crystal & symmetry & case & measured & method & remark & calculated band gap [eV] \\
\hline
tetragonal TiSrO3 & - & - & band gap 3.26 eV (perovskite, single crystal, 3 K, optical absorption) & HSE06 & - & 3.4 \\
Mo2W2S5Se3 & Cm, #8 & shear strain of +4.5% between the [001] and [010] directions & - & GFN1-xTB (tight binding) & - & 1.4 \\
Al2GaInAsP2Sb & Pm, #6 & shear strain of +1.5% between the [001] and [010] directions & - & PBEsol & - & 0.2 \\
In2Sc5N7 & C2/m, #12 & under biaxial strain of +1.6% in the (010) plane & - & PBEsol & - & 0.8 \\
GeSb2SeTe3 & - & sheet, +1% uniaxial strain along a shortest lattice vector & - & LDA & - & 0.2 \\
rutile GeO2 & P42/mnm, #136 & (001)-plane biaxial strain: +2.4%, cell clamped out of plane & unstrained GeO2 (rutile, P42/mnm): optical gap 5.35 eV (direct-allowed transition) & PBE0 & - & 3.4 \\
SnSe2 & - & atomically thin sheet, in-plane strain: -1.2%, biaxial & - & HSE06@PBE & - & 1.4 \\
ZrSe2 & - & sheet, on the lattice of PtSe2 & - & HSE06 & - & 0.9 \\
ZnMn2S3 & Immm, #71 & +4.5% [001] uniaxial strain & - & PBEsol & not the ground state & 0.0 \\
FeMnLi2O4 & P2, #3 & - & - & optB88-vdW & - & 0.0 \\
Al3AsSb2 & P3m1, #156 & shear strain of +3% between the [0001] and [1-100] directions & - & GW (G0W0 from LDA) & - & 0.7 \\
Al2LuLaO6 & Imm2, #44 & - & - & PBE & - & 4.6 \\